1. hexagonal NbWTe4 in P-6m2, No. 187: PBE density of states within about 0.4 eV of the Fermi level 0.471 states/eV per atom
2. InAl3N4 in P3m1, (11-20) surface, 4.8 Å film: PBE (remark: doubtful: it includes the strain energy of another functional's geometry) surface energy 1.78 J/m²
3. W3Mo2Si10 in C2/m, (100) surface, 8.3 Å film: PBEsol surface energy 2.67 J/m²
4. L12 Pt3Mn in Pm-3m, (111) surface, 6.8 Å film: PBE surface energy 1.66 J/m²
5. (110)-oriented cubic GaP surface, film 7.8 angstroms in thickness: GLLB-SC calculated smallest direct gap 2.764 eV [experiment: bulk GaP (F-43m): smallest direct gap = 2.76 eV (E0 transition)]
6. orthorhombic HfZrSn2O8 in Pmm2, No. 25: PBEsol highest zone-centre vibration of the computed cell 939.9 cm⁻¹, energy of mixing from HfSnO4 and ZrSnO4 in the Pmma structure 0.032 meV/atom
7. Au2S in Pn-3m, P substituting for S, 1 in 8: PET-OMat-S (machine-learned potential) substitution energy 0.58 eV
8. W4Ni3 in Fmm2, Mn substituting for W (site 4 of 4), 6.25% Mn: r2SCAN density of states within about 0.4 eV of the Fermi level 0.769 states/eV per atom, spin polarisation near the Fermi level 1.48 %, net spin moment of the cell 3.192 μB, largest spin moment on one atom 3.151 μB
9. Cd2SnO4, (010) film, approx. thickness 10 Å, Ge instead of the outermost Cd: PBEsol electron affinity 4.52 eV
10. CdHgZn2S4 in P3m1, Mn substituting for Zn (site 2 of 2), 1 in 8: MACE-MPA-0 (machine-learned potential) substitution energy 0.30 eV
11. trigonal SnSSe in P3m1, No. 156, sheet, 3L: HSE03 (remark: doubtful) ionization potential 6.42 eV
12. trigonal NiAl2 in P-3m1, No. 164, Ge atom occupying an Al lattice site (Ge_Al), 1 out of 18: PBEsol substitution energy 0.26 eV
13. (11-20)-oriented hcp Re surface, film 8.3 angstroms in thickness: PBE work function 4.43 eV [experiment: work function = 5.08 eV (single crystal, (11-20) face, clean surface, field emission)]
14. MnP-type WP: PBEsol lattice constant a 5.691 Å, lattice constant b 3.229 Å, lattice constant c 6.225 Å, density 12.47 g/cm³, mean distance to the nearest neighbour 2.458 Å, shortest distance between two atoms 2.458 Å [experiment: a = 5.732, b = 3.249, c = 6.225 Å (single crystal, 120 K, single-crystal XRD, on the paper's own axes), density = 12.4 g/cm³]
15. trigonal TiSSe in P-3m1, No. 164, neutral Se monovacancy (V_Se), 24-atom cell, μi = μi(pure element): LDA (remark: doubtful: it includes the strain energy of another functional's geometry) defect formation energy 2.96 eV
16. (010)-oriented orthorhombic WMoSi4 surface in Cmmm, No. 65, film 15.7 angstroms in thickness: PBEsol work function 4.49 eV
17. rhombohedral TlBiS2 in R-3m, No. 166: r2SCAN calculated band gap 0.72 eV [experiment: band gap = 0.4 eV]
18. (001)-oriented cubic ZrN surface, film 15.9 angstroms in thickness: MACE-MPA-0 (machine-learned potential) surface energy 1.40 J/m²
19. Ni5Te8 in P-3m1: PBE density of states within about 0.4 eV of the Fermi level 0.611 states/eV per atom
20. (100)-oriented orthorhombic Cu3BrI2 surface in Imm2, No. 44, film 4.2 angstroms in thickness: PBE mean distance to the nearest neighbour 2.451 Å, distance between the film's outermost nuclei 2.671 Å, shortest distance between two atoms 2.395 Å
21. rhombohedral Al6O in R-3m, No. 166: MACE-MPA-0 (machine-learned potential) volume 21.7 Å³ per atom
22. monoclinic In3GaPSbAs2 in Pm, No. 6: PBEsol mean distance from As to its 4 nearest neighbours 2.586 Å, mean distance from Sb to its 4 nearest neighbours 2.740 Å
23. (100)-oriented tetragonal Li2CaSiO4 surface in I-42m, No. 121, film 12.6 angstroms in thickness: r2SCAN (remark: doubtful: the cell may not be fully relaxed) calculated smallest direct gap 4.382 eV
24. tetragonal KO4I in I41/a, No. 88, neutral I monovacancy (V_I), 24 atoms per supercell: revPBE+D3(BJ) (remark: doubtful: the moment doesn't fit the electron count, so bands are partly filled on this k-mesh) net spin moment of the cell 3.232 μB, largest spin moment on one atom 0.865 μB